Computed values

[vdW-DF2] Sr2ZrTiO6 (space group Pmna): calculated VBM–CBM gap = 1.91 eV
[HSE] cadmium dichloride (space group R3̄m, rhombohedral), -0.75% biaxial strain in the (0001) plane: calculated VBM–CBM gap = 4.62 eV [expt.: unstrained CdCl2 (R-3m): band gap 6.4 eV (single crystal, near-normal-incidence reflectance)]
[GW (G0W0 from PBE)] cubic barium zirconium oxide (space group Pm3̄m, cubic), -1.2% biaxial strain in the (110) plane: calculated VBM–CBM gap = 4.55 eV [expt.: unstrained BaZrO3 (cubic perovskite, Pm-3m): band gap 4.76 eV (UV-visible transmittance)]
[LDA] cubic molybdenum(VI) fluoride (space group Im3̄m, cubic): calculated VBM–CBM gap = 4.46 eV